Computed values

Compound; Space group; Functional; V/N [A^3/atom]; expt.
Ga₂Zn₆Cu; Immm, no. 71; DFT-r2SCAN; 17; -
Cr₂K₂AsSe₆; C2/m, no. 12; r²SCAN+rVV10; 25; -
Ce3Si2S8I; C2/c; DFT-r2SCAN; 25; volume = 24.08 Å³/atom (diffraction)
GaZn₃Pd₄Ba₂; P4̄m2, no. 115; DFT-r2SCAN; 21; -
TiZr₄SiSb₂; I4/mcm, no. 140; DFT-r2SCAN; 20; -
Al₅PtMg; P4/mmm, no. 123; DFT-r2SCAN; 17; -
ZnP₂N₄; R3̄, no. 148; DFT-r2SCAN; 11; -
Cu₂Ra₄O₄IBr; P2/m, no. 10; r²SCAN+rVV10; 29; -
AlAuAg₂; P4/nmm, no. 129; DFT-r2SCAN; 17; -
Zr₂Cs₃I₉; P6₃/mmc, no. 194; r²SCAN+rVV10; 42; volume = 42.10 Å³/atom (diffraction)
ZnAuRhTa; P4mm, no. 99; DFT-r2SCAN; 15; -
Ca2LaAl9; R-3m; DFT-r2SCAN; 20; -